Computed values

orthorhombic ScSbS<sub>3</sub> (space group Pnma, orthorhombic) by r2SCAN+rVV10 -> bulk modulus B<sub>0</sub> 39 GPa
monoclinic CuNdTe<sub>2</sub> (space group P2<sub>1</sub>/c, monoclinic) by r2SCAN with independent particles and HSE06's gap -> spread of the absorption onset energy E<sub>onset</sub> between polarisations 0.47 eV, high-frequency dielectric constant ε<sub>∞</sub> in the independent-particle approximation 11.37, maximum theoretical power conversion efficiency (PCE) of a solar absorber layer 30 nm thick 12.5 %, optical absorption coefficient α at 589 nm 14.13 per μm
trigonal CsP<sub>3</sub>O<sub>8</sub> (space group P-3, trigonal) by r2SCAN+rVV10 -> cell volume per atom 14 Å³/atom
cubic HfAs (space group P2<sub>1</sub>3, cubic) by DFT-r2SCAN -> cell volume per atom 19 Å³/atom
trigonal Ga<sub>2</sub>CuSc<sub>3</sub> (space group P-3m1, trigonal), (11-20) surface by DFT-r2SCAN -> work function φ 4.0 eV
tetragonal Pd<sub>2</sub>BaO<sub>4</sub> (space group I4<sub>1</sub>/a, tetragonal), (001) surface by DFT-r2SCAN -> work function φ 4.9 eV
triclinic SnHf<sub>3</sub>O<sub>8</sub> (space group P1, triclinic), temperature: 300, grain: 1 by Boltzmann equation in r2SCAN -> orientation-averaged phonon thermal conductivity at 300 K from r²SCAN Boltzmann transport calculations 6.88 W m-1 K-1, lattice thermal conductivity along the least conductive direction at 300 K (BTE, r2SCAN) 5.86 W m-1 K-1, max-to-min anisotropy ratio of the phonon thermal conductivity at 300 K from r²SCAN BTE calculations 1.31, mean relative phonon linewidth at 300 K (BTE, r2SCAN) 1.72 %, ratio of coherence conductivity κ<sub>c</sub> to total lattice thermal conductivity κ<sub>L</sub> at 300 K (BTE with the r2SCAN functional) 4.71 %, average lattice thermal conductivity at 300 K for a grain size of 1 nm (BTE, r2SCAN) 1.11 W m-1 K-1
monoclinic NiCu<sub>2</sub>SiO<sub>5</sub> (space group C2/m, monoclinic), temperature: 300, mass of: Ni, mass: 300.0 by Boltzmann equation in r2SCAN+U, with Ni's mass set to 300 -> mean fractional linewidth ⟨Γ/ω⟩ at T = 300 K from the phonon BTE (r2SCAN+U, one element assigned a different mass) 2.49 %, ratio of four-phonon to total scattering for heat-transporting modes at T = 300 K in an r2SCAN+U BTE calculation with the mass of one atomic species altered 9.1 %, phonon mean free path at 50% cumulative lattice thermal conductivity at 300 K (BTE, r2SCAN+U, one element's mass changed) 102.7 nm
Nb2Mn3Al (space group P63/mmc) by DFT-r2SCAN -> modulus of rigidity 104 GPa, Young's modulus E 239 GPa
tetragonal InCu<sub>2</sub>BS<sub>4</sub> (space group I-4, tetragonal) by DFT-r2SCAN -> crystallographic density D<sub>x</sub> 4.53 g/cm^3, ΔE vs. competing phases 27 meV per atom, E<sub>coh</sub> 4.04 eV/atom
orthorhombic AlZr<sub>2</sub>Si (space group Amm2, orthorhombic) by DFT-r2SCAN -> product λ⟨ω²⟩ of EPC constant and mean square phonon frequency 172.4 meV², ω<sub>log</sub> (r2SCAN) 21.0 meV
PrNdTe (space group I4/mmm) by r2SCAN, with independent particles -> 365 nm k value of the film 1.53, optical constant n of the film at a wavelength of 365 nm 2.20
orthorhombic Ti<sub>3</sub>CSe (space group Cmcm, orthorhombic) by DFT-r2SCAN -> modulus of rigidity 91 GPa, Young's modulus E 227 GPa
tetragonal InRbTe<sub>2</sub> (space group I4/mcm, tetragonal) by AMSET without the carriers' screening of phonons (r2SCAN's bands fitted to HSE06's, with spin-orbit coupling) -> polar optical phonon (POP) fraction of intrinsic electron scattering at 900 K 98 %, AMSET peak σS² along the most favourable axis divided by σS² along the least favourable axis at equal n-type doping and 900 K 2.4, (S²σ)_max along the best-performing axis (n-type, T = 900 K, AMSET) 15.1 μW/(cm K²), σ (AMSET, n<sub>e</sub> = 10¹⁹ cm⁻³, T = 900 K) 29 S/cm, electron mobility at n = 10¹⁹ cm⁻³ and 900 K (AMSET) 18 cm2/V·s
monoclinic Mo<sub>2</sub>Sr<sub>3</sub>O<sub>7</sub> (space group C2/c, monoclinic) by r2SCAN+U with independent particles and r2SCAN+U's gap, at long wavelengths -> Δn(ω→0) in the IPA 0.333, zero-frequency IPA refractive index n(0) 2.38
Y2Cu2In (space group P4/mbm), (201) surface by DFT-r2SCAN -> E<sub>surf</sub> 1.1 J/m2
Mg6Ni16Ge7 (space group Fm-3m) by DFT-r2SCAN -> bulk modulus B<sub>0</sub> 150 GPa
NaP5 (space group Pnma) by AMSET without the carriers' screening of phonons (r2SCAN's bands fitted to HSE06's, with spin-orbit coupling) -> hole mobility at 600 K (AMSET) 5 cm2/V·s, AMSET-calculated p-type power factor maximized over carrier concentration at 600 K 5.6 μW/(cm K²), Seebeck coefficient calculated with AMSET at 600 K and a hole concentration of 10¹⁹ cm⁻³ 453 μV K⁻¹, dimensionless figure of merit at 600 K, optimized over hole concentration, for an assumed phonon thermal conductivity 0.30, hole drift mobility along the second-best axis at T = 600 K from AMSET 5 cm2/V·s, 1/τ<sub>POP</sub> (holes, pure crystal, 600 K) 429.7 per ps
Ti4CN3 (space group R-3m) by DFT-r2SCAN -> hyperbolic window width ΔE 0.00 eV, chroma 13, CIELAB L* 61, redness (a*) 13, yellowness (b*) 3, lowest plasma energy E<sub>p</sub> over electric-field directions 5.56 eV
tetragonal AlHg<sub>2</sub>AgTe<sub>4</sub> (space group I-42m, tetragonal) by HSEsol -> cell volume per atom 32 Å³/atom
Cd2B2O5 (space group P-1) by Boltzmann equation in r2SCAN -> ratio of coherence conductivity κ<sub>c</sub> to total lattice thermal conductivity κ<sub>L</sub> at 300 K (BTE with the r2SCAN functional) 16.31 %, r2SCAN anisotropy ratio (max/min) of the lattice thermal conductivity κ<sub>L</sub> at 300 K 1.54, lowest directional κ<sub>L</sub> at 300 K (r2SCAN) 1.99 W m-1 K-1, mean fractional phonon linewidth ⟨Γ/ω⟩ at T = 300 K from r²SCAN 4.2 %, orientation-averaged phonon thermal conductivity at 300 K from r²SCAN Boltzmann transport calculations 2.42 W m-1 K-1
Cd4TeSe3 (space group Pmm2) by Boltzmann equation in r2SCAN+rVV10 -> ratio of coherence conductivity κ<sub>c</sub> to total lattice thermal conductivity κ<sub>L</sub> at 300 K (BTE with the r2SCAN functional) 3.14 %, max-to-min anisotropy ratio of the phonon thermal conductivity at 300 K from r²SCAN BTE calculations 1.12, lattice thermal conductivity along the least conductive direction at 300 K (BTE, r2SCAN) 3.48 W m-1 K-1, mean relative phonon linewidth at 300 K (BTE, r2SCAN) 2.98 %, average κ<sub>lat</sub> (r2SCAN+vdW, 300 K) 3.76 W m-1 K-1
dolomite-type BaTi(BO3)2 (space group R-3) by DFT-r2SCAN -> cell volume per atom 12 Å³/atom [experimental value: volume 11.92 Å³/atom (diffraction)]
orthorhombic BiHoS<sub>3</sub> (space group Pnma, orthorhombic) by DFT-r2SCAN -> crystallographic density D<sub>x</sub> 6.71 g/cm^3, ΔE vs. competing phases 17 meV per atom